Simulation summary

| Compound | Space group | System | Theory | Atomic volume [A^3/atom] | lab value |
|---|---|---|---|---|---|
| monoclinic MgCdZn₂Te₄ | #8 | - | PET-OMat-S (machine-learned potential) | 32 | - |
| ZnIn2S4 | C2 | - | PBEsol | 23 | ZnIn2S4 (R3m): volume = 22.65 Å³/atom (diffraction) |
| rhombohedral Ge₇Si₃ | #160 | -3% isotropic strain within the (0001) plane | PET-MAD-S 1.6 (machine-learned potential) | 21 | - |
| monoclinic CdSbS₂Br | #12 | +1.5% uniaxial deformation along [100] | r2SCAN | 25 | unstrained CdSbS2Br (C2/m): volume = 24.56 Å³/atom (293 K, diffraction) |
| tetragonal LiBi | #123 | at 4 gigapascals | PBE+D3 | 21 | - |
| orthorhombic TaNbP₂ | #25 | -0.8% uniaxial deformation along [010] | PET-MAD-S 1.6 (machine-learned potential) | 16 | - |
| tetragonal PbSnSeTe | #123 | +1.2% isotropic strain within the (001) plane | PBE | 32 | - |
| cubic NaAg₃Li₄S₄ | #215 | +1% isotropic strain within the (001) plane | CHGNet 0.3.0 (machine-learned potential) | 19 | - |
| tetragonal Sr₂TiMnO₆ | #123 | 33% unlike-species pairs, P4/mmm ordering | MACE-MPA-0 (machine-learned potential) | 12 | - |
| cubic RbNbF₃ | #221 | +1.2% uniaxial deformation along [110] | PBE | 17 | - |
| monoclinic Al₇Ga₂P₃As₆ | #8 | -3% uniaxial deformation along [100] | PBEsol | 22 | - |
| rock-salt TiC | Fm-3m | +2% biaxial strain in the (111) plane | PET-OMat-S (machine-learned potential) | 10 | unstrained TiC (Fm-3m): volume = 10.13 Å³/atom (diffraction) |
| alpha-Ti | P63/mmc | +3% uniaxial strain along [11-20] | GFN1-xTB (tight binding) | 18 | unstrained Ti (P63/mmc): volume = 17.66 Å³/atom (diffraction) |
| rhombohedral FePdNi₂ | #160 | -1% uniaxial deformation along [0001] | PBEsol | 12 | - |
| zinc-blende gallium phosphide | - | - | PET-OMAD-S+D3(BJ) (machine-learned potential) | 20 | volume = 20.24 Å³/atom (diffraction) |
| monoclinic Sr₂RuSnO₆ | #12 | - | PBE | 13 | - |